Computed values

Formula, Symmetry, System, Functional, Remark, Magnetic moment per atom [Bohr magnetons per atom], measured
CsMnCoF5, Imma, -, r²SCAN, -, 0.2, -
hexagonal close-packed nickel, -, -, GGA-PBEsol, -, 0.6, Ni (Fm-3m): saturation moment per atom 0.6 μB (bulk value)
CoMnNi6, "P4/mmm, No. 123", uniaxially strained by +3% along [001], GGA-PBE, -, 1.1, -
CoCuGeO4, "Imma, No. 74", -, r²SCAN, -, 0.6, -
Ni2O6PtTe, "R3, No. 146", uniaxially strained by -1.6% along [11-20], GGA-PBE, -, 0.4, -
Ge3V, "Pm-3n, No. 223", "ε = +1.5% along [111], all other strain components zero", GGA-PBEsol, -, 0.4, -
Ca2CdCo3O6, "Fmmm, No. 69", -, PBE+U, -, 0.0, -
CoCO3 (cobaltous carbonate), "R-3c, No. 167", -, GGA-PBE, not the ground state, 0.6, -
ReS4Zr, "P-6m2, No. 187", -, PBE+D3(BJ), -, 0.0, -
NiPt, "R-3m, No. 166", -, GGA-PBE, -, 0.5, "Ni0.5Pt0.5 (alloy, Fm-3m): saturation moment per atom 0.22 μB (average moment per atom)"
FeCl2 (iron dichloride), "R-3m, No. 166", -, r2SCAN+rVV10, -, 1.3, "saturation moment per atom 1.467 μB (single crystal, in a saturating field, 4.2 K, saturation magnetisation above the metamagnetic transition)"
Co6PtPd, P4/mmm, -, MS2, -, 1.4, -